Calculated properties

formula; symmetry; case; observed; theory; volume [Å³/atom]
Sn3Si2C; I-4m2, No. 119; -; -; GGA-PBE; 24.1
MnFe3Pd2Ni2 intermetallic; P4mm, No. 99; -; -; PET-OMat-S (machine-learned potential); 12.8
aluminum nitride (AlN); -; biaxial ε_∥ = +1.2%, (0001) plane; unstrained AlN (P63mc): volume = 10.43 Å³/atom (diffraction); PBE+D4; 10.6
Fe2CoPt5Ni2; P4mm; -; -; PET-OMat-S (machine-learned potential); 13.6
BaSnP2O8; C2/m; +1.6% uniaxial strain along [001]; unstrained BaSnP2O8 (C2/m): volume = 14.13 Å³/atom (293 K, diffraction); GGA-PBE; 15.1
Cs2ZrI6; Fm-3m; -1.6% biaxial strain in the (001) plane; -; GGA-PBEsol; 41.8
cobalt platinum silicide (Co2PtSi6); Immm, No. 71; biaxial ε_∥ = -0.75%, (100) plane; -; GGA-PBEsol; 13.4
titanium germanide (TiGe2); Cmcm, No. 63; -; TiGe2 (Fddd): volume = 15.97 Å³/atom (diffraction); PET-MAD-S 1.6 (machine-learned potential); 15.9
ordered Hf0.5Zr0.5S2; P-4m2, No. 115; -; -; GGA-PBE; 20.6
NbWMoSi6; Fmm2; -1.2% biaxial strain in the (001) plane; -; PET-MAD-S 1.6 (machine-learned potential); 13.4
Sr6CN2Te; P4/mmm, No. 123; under 3 GPa; -; GGA-PBE; 25.2
titanium niobium carbide (Ti3Nb3C4); P-3m1, No. 164; under 2.5 GPa; -; GGA-PBEsol; 12.3
rock-salt ZrS; Fm-3m; -; ZrS (P4/nmm): volume = 19.88 Å³/atom (diffraction); GGA-PBEsol; 17.2
Ni2PdSn intermetallic; Fm-3m, No. 225; -; -; PET-OMat-S (machine-learned potential); 14.1
MgSiBi2; P3m1, No. 156; -; -; GGA-PBEsol; 33.2
AgCu5Sb2; Amm2; -2% biaxial strain in the (001) plane; -; GGA-PBE; 16.1
TiSi3C4; P3m1, No. 156; biaxial ε_∥ = -0.8%, (0001) plane; -; GGA-PBE; 11.0
forsterite (Mg2SiO4); -; -; volume = 10.37 Å³/atom (diffraction); GGA-PBE; 10.7
rocksalt BaTe; Fm-3m, No. 225; uniaxially strained by +2.4% along [001]; unstrained BaTe (Fm-3m): volume = 42.62 Å³/atom (diffraction); PET-OMat-S (machine-learned potential); 45.4
C5Si7; P3m1, No. 156; -; -; GGA-PBEsol; 11.7
BiSbTe3; R3m, No. 160; -; -; r²SCAN+D4; 34.1
ordered Ta0.5Nb0.5P; Imm2, No. 44; biaxial ε_∥ = +1%, (100) plane; -; GGA-PBE; 16.2
La2CoO4; Cmce; started as Cmc21; volume = 13.50 Å³/atom (diffraction); SevenNet-l3i5 (machine-learned potential); 14.1
lutetium aluminum gallium oxide (LuAl2GaO6); R3, No. 146; -; -; r2SCAN meta-GGA; 9.9